hybrid DFT (HSE06) run on trigonal ZrNbCGe (P-3m1, no. 164), (11-20) surface, film 8.1 angstroms in thickness finished: calculated band gap = 0.00 eV
hybrid DFT (HSE06) run on hexagonal IrCo2Ni (P-6m2, no. 187), (11-20) surface, film 6.5 angstroms in thickness finished: net moment = 1.47 μB per atom
DFT (PBEsol) run on orthorhombic Ti2W10AlCu3 (Fmm2, no. 42) finished: density of states within about 0.4 eV of the Fermi level = 0.955 states/eV per atom, shear modulus (Hill average) = 98.87 GPa, Young's modulus (Hill average) = 261.9 GPa, highest zone-centre vibration of the computed cell = 362.4 cm⁻¹, energy of mixing from TiW5Al2 and TiW5Cu2 in the P-4m2 structure = 12.24 meV/atom, Poisson's ratio (Hill average) = 0.325
DFT (LDA) run on orthorhombic Ba2SnGe (Amm2, no. 38), (010) surface, film 5.2 angstroms in thickness (remark: doubtful: so small a gap may close between the k-points) finished: calculated band gap = 0.05 eV
r2SCAN+SOC run on tetragonal La5InSe4 (I4/m, no. 87), (100) surface, film 9.7 angstroms in thickness finished: density of states within about 0.2 eV of the Fermi level = 0.547 states/eV per atom
optB86b-vdW run on monoclinic lead(IV) oxide (PbO2) (C2/m, no. 12), (001) surface, film 8.4 angstroms in thickness finished: electron affinity = 7.38 eV
DFT (PBEsol) run on orthorhombic Y2ZnAl (Amm2, no. 38), neutral antisite Zn on the Al sublattice (Zn_Al), 24-atom cell, μi = μi(pure element) finished: defect formation energy = 0.21 eV
HSE06+D3 run on rhombohedral tin(IV) selenide (SnSe2) (R-3m, no. 166), two-dimensional structure, 3L finished: cleavage energy = 0.21 J/m²
hybrid DFT (HSE06) run on hexagonal Sc3Co2Al4 (P-6, no. 174), neutral antisite Al on the Sc sublattice (Al_Sc), periodic cell with 27 atoms finished: density of states within about 0.4 eV of the Fermi level = 0.331 states/eV per atom, spin polarisation near the Fermi level = -3.06 %, net spin moment of the cell = 2.385 μB, largest spin moment on one atom = 1.327 μB
optPBE-vdW run on rhombohedral TiW6 (R-3m, no. 166), substitutional Ta impurity at the Ti site (Ta_Ti), 1-in-4 replacement (remark: doubtful: it includes the strain energy of another functional's geometry) finished: substitution energy = 0.16 eV
DFT (PBEsol) run on monoclinic Li2BiSbTe4 (P2/m, no. 10) finished: calculated widest gap near the Fermi level = 0.798 eV, calculated gap between filled and empty levels = 0.798 eV
DFT (r2SCAN) run on triclinic TaSnPtS6 (P1, no. 1), substitutional Nb impurity at the Ta site (Nb_Ta), 1-in-4 replacement (remark: doubtful: the cells may differ in a second way, such as a distortion that only some of them made, so their differences needn't come from the stated change) finished: density of states within about 0.4 eV of the Fermi level = 0.229 states/eV per atom
DFT (r2SCAN) run on tetragonal AuAgIn (P4/nmm, no. 129), (001) surface, film 8.7 angstroms in thickness finished: density of states within about 0.2 eV of the Fermi level = 0.306 states/eV per atom
hybrid DFT (HSE06) run on YbNi2Si2 (I4/mmm), (100) surface, 7.8 Å film finished: work function = 4.13 eV
hybrid DFT (HSE06) run on Zr4GaAl (P4/mcc), neutral Ga vacancy, 24-atom cell finished: density of states within about 0.4 eV of the Fermi level = 0.805 states/eV per atom
DFT (LDA) run on cubic Ti6Al2C (Fm-3m, no. 225), (111) surface, film 9.4 angstroms in thickness finished: density of states within about 0.2 eV of the Fermi level = 1.408 states/eV per atom, spin polarisation near the Fermi level = 13.03 %, largest spin moment on one atom = 0.547 μB
DFT (r2SCAN) run on trigonal Hf3ZrN2 (P-3m1, no. 164), substitutional F impurity at the N site (F_N) (next to 6 Hf), 1-in-12 replacement finished: lattice constant a = 6.493 Å, lattice constant c = 5.190 Å, mean distance from the doped site to its 6 nearest neighbours = 2.395 Å, change in volume per atom = 0.458 %
DFT (PBEsol) run on tetragonal YScRuAg (P4mm, no. 99), (110) surface, film 9.3 angstroms in thickness finished: surface energy = 1.40 J/m²
DFT (r2SCAN) run on hexagonal Al3AsSb2 (P63mc, no. 186) finished: calculated widest gap near the Fermi level = 0.759 eV, calculated gap between filled and empty levels = 0.759 eV
hybrid DFT (HSE06) run on CrB-type scandium monosilicide, substitutional Be impurity at the Si site (Be_Si), x_Be = 5% finished: density of states within about 0.4 eV of the Fermi level = 0.398 states/eV per atom
MACE-MPA-0 (machine-learned potential) run on cubic Sr2P (Fd-3m, no. 227) finished: volume = 41.3 Å³ per atom
DFT (LDA) run on cubic MgSc2In (Fm-3m, no. 225), neutral vacancy on the Mg sublattice (V_Mg), periodic cell with 32 atoms finished: density of states within about 0.4 eV of the Fermi level = 0.875 states/eV per atom
DFT (PBEsol) run on orthorhombic YbAu3 (Pmmn, no. 59) finished: volume = 18.9 Å³ per atom [measured: volume = 18.70 Å³/atom (diffraction)]
r2SCAN+D3(BJ) run on orthorhombic TiRu3P2 (Pmc21, no. 26), (010) surface, film 6.8 angstroms in thickness finished: work function = 3.88 eV
PET-MAD-S 1.6 (machine-learned potential) run on CsKPdH4 (I-4m2) finished: volume = 22.1 Å³ per atom
DFT (PBEsol) run on trigonal Cs2LiIrBr6 (P-3m1, no. 164), (11-20) surface, film 11.2 angstroms in thickness finished: electron affinity = 3.74 eV
HISS run on La5In3 (I4/mcm), (101) surface, 8.3 Å film (remark: doubtful: it includes the strain energy of another functional's geometry) finished: surface energy = 0.88 J/m²
CHGNet 0.3.0 (machine-learned potential) run on TaNiB (Cmcm) finished: volume = 11.2 Å³ per atom
SevenNet-l3i5 (machine-learned potential) run on Zr3GaC (Cmcm) finished: bulk modulus = 119 GPa
r2SCAN+D3(BJ) run on SnPtS3Se (Cm), sheet, 2 layers (remark: doubtful) finished: ionization potential = 6.49 eV
DFT (PBEsol) run on tetragonal thallium gallium diselenide (TlGaSe2) (I4/mcm, no. 140) finished: elastic constant C44 = 15.29 GPa, Poisson's ratio (Hill average) = 0.286, longitudinal speed of sound in a polycrystal = 2.792 km/s, transverse speed of sound in a polycrystal = 1.528 km/s, elastic Debye temperature = 172.9 K
PBEsol+DMFT run on trigonal Co2In3 (P-3m1, no. 164), neutral vacancy on the In sublattice (V_In) (11-fold site), periodic cell with 30 atoms finished: largest lasting moment of a d shell in the paramagnet = 0.874 μB, largest instantaneous moment of a d shell = 1.589 μB